Task: estimate the LDA result for a V_Al⁰ center (6-fold site) in delta-Ni2Al3 (cell size N_atoms = 30).
Answer: density of states within about 0.4 eV of the Fermi level 0.336 states/eV per atom

Task: estimate the PBE+D3(BJ) result for a sheet of MoReS4 (space group Pmma) (2 layers).
Answer: cleavage energy 0.60 J/m²

Task: estimate the PBEsol result for orthorhombic Mo2W (001) (space group Cmcm, #63) (8.9 Å thick film).
Answer: mean distance to the nearest neighbour 2.653 Å, distance between the film's outermost nuclei 6.526 Å and shortest distance between two atoms 2.650 Å

Q: What does HSE06@PBE give for orthorhombic SnGeO4 (space group Cmmm, #65)?
A: The calculated band gap is 2.78 eV.

Task: estimate the MS2 result for Cs2Pt3Se4 (space group Fmmm) (remark: doubtful: it includes the strain energy of another functional's geometry).
Answer: formation energy -0.69 eV per atom

Q: What does PBEsol give for monoclinic PbBaS2O6 (space group P21/m, #11)?
A: The mean electron effective mass is 1.32 electron masses.

Q: What does PBEsol give for monoclinic Si2GeC (space group Cm, #8)?
A: The mean distance from Ge to its 4 nearest neighbours is 2.314 Å and the mean distance from C to its 4 nearest neighbours is 1.985 Å.

Task: estimate the PBE result for a F_i⁰ center in beta-InCl (cell size N_atoms = 24).
Answer: largest shift of a host atom 0.470 Å

Task: estimate the LDA result for a sheet of monoclinic Hf2SSe2Te (space group Cm, #8) (N = 2 layers) (remark: doubtful: differences from other cells or methods may come from unequal k-meshes, smearings or other settings).
Answer: density of states within about 0.2 eV of the Fermi level 0.100 states/eV per atom

Task: estimate the WC result for the (110) surface of L10 NiCu (space group P4/mmm) (14.0 Å film).
Answer: surface energy 2.52 J/m²

Task: estimate the PBEsol result for rhombohedral Pb2CGe (space group R3m, #160) (remark: doubtful: it includes the strain energy of another functional's geometry).
Answer: formation energy 1.04 eV per atom

Task: estimate the r2SCAN result for a Si_Al center (site 2 of 2) in tetragonal Al3BN4 (space group P-42m, #111) (biaxial ε∥ = +2.4% on (001), doping level 1/12).
Answer: calculated widest gap near the Fermi level 2.740 eV and calculated gap between filled and empty levels 0.000 eV

Task: estimate the MACE-MPA-0+D3(BJ) (machine-learned potential) result for monoclinic Si5GeN8 (space group Pm, #6).
Answer: volume 10.7 Å³ per atom

Task: estimate the HSE06@PBE result for the (010) surface of SnSi2Ge3 (space group Imm2) (18.4 Å film, hydrogen-capped).
Answer: ionization potential 4.47 eV

Q: What does r2SCAN give for a sheet of Ga2TeS (remark: doubtful)?
A: The ionization potential is 5.72 eV.

Task: estimate the PBEsol result for w-BAs (remark: doubtful).
Answer: mean electronic relative permittivity 9.723 and long-wavelength refractive index (mean over directions) 3.118
In the lab, BAs (F-43m) shows a refractive index of 3.04 (at 908 nm, Fabry-Perot interference).